Computed values

In the lab, SnS2 (P-3m1) shows a highest zone-centre phonon of 339 cm⁻¹ (single crystal, room-temperature far-infrared reflectivity). HSE06+D3 predicts that 2H-tin disulfide (No. 164) (remark: without LO-TO splitting) has a highest Γ-point phonon frequency of 354 cm-1.

PET-MAD-S 1.6 (machine-learned potential) gives tetragonal FH$_2$K$_2$Rb (No. 139) (+1.5% biaxial strain parallel to (001), zero out-of-plane strain) an E$_{strain}$ of 1.556 meV atom⁻¹ and a ⟨σ$_∥$⟩ (tension positive) of 0.719 GPa.

r2SCAN+rVV10 gives LaNiAl4Ge2 (R-3m) (-2% biaxial strain in the (0001) plane) a volume of 19 Å3/atom.

PBEsol predicts that monoclinic As$_4$Ba$_3$Zn$_2$ (No. 12) (constrained to the Ba$_3$Zn$_2$P$_4$ lattice) has an electronic density of states near the Fermi level (within about 0.2 eV) of 0.102 states/eV per atom.

rVV10 predicts that trigonal Pt$_3$SSe$_3$Te$_2$ (No. 156) has a volume of 23 Å3/atom.

r2SCAN+rVV10 gives rhombohedral ordered Mg$_{0.2}$Hg$_{0.8}$S (No. 160) a volume of 25 Å3/atom.

LDA predicts that trigonal AsClTe (No. 156) (remark: without LO-TO splitting) has a highest Γ-point phonon frequency of 246 cm-1.

PET-OMat-S (machine-learned potential) predicts that MgO (Fm-3m) (+1% uniaxial strain along [111]) has an E$_{strain}$ of 0.983 meV atom⁻¹ and a stress along the uniaxial loading direction (positive for tension) of 3.240 GPa.

DD-PBE0 predicts that tetragonal ordered Ga$_{0.2}$Al$_{0.8}$P (No. 82) has a calculated E$_g$ of 2.3 eV.

PBEsol gives tetragonal ordered TiIn$_{0.5}$Ga$_{0.5}$ (No. 123) a ρλ perpendicular to the c-axis of 9.172 10⁻¹⁶ Ω m² and a c-axis resistivity–mean free path product of 38.30 10⁻¹⁶ Ω m².

PET-OMat-S (machine-learned potential) gives tetragonal Ni$_2$Si$_2$Ta (No. 139) a volume of 13 Å3/atom.

PET-OMat-S (machine-learned potential) predicts that tetragonal AlNi$_2$Sc (No. 123) (remark: without LO-TO splitting) has a highest Γ-point phonon frequency of 320 cm-1.

LDA predicts that tetragonal Co$_2$MgMn (No. 123) ((001) biaxial strain, ε = -2.25%) has an electronic density of states near the Fermi level (within about 0.2 eV) of 0.900 states/eV per atom, an average band velocity magnitude at E$_F$ of 1.860 10⁵ m/s, a spin polarization near E$_F$ of 58.77 % and a maximum local spin moment of 1.864 μB.

PBEsol predicts that rhombohedral C$_4$Cd$_3$N$_8$Sr (No. 166) has a calculated E$_g$ of 2.2 eV.

HSE06 gives rock-salt niobium monocarbide (No. 225) ((110) biaxial strain, ε = +2%) (remark: doubtful) an E$_{strain}$ of 16.99 meV atom⁻¹.

PBEsol predicts that monoclinic CdCu$_2$S$_2$Se$_2$Si (No. 5) (remark: doubtful) has a static dielectric constant of 12.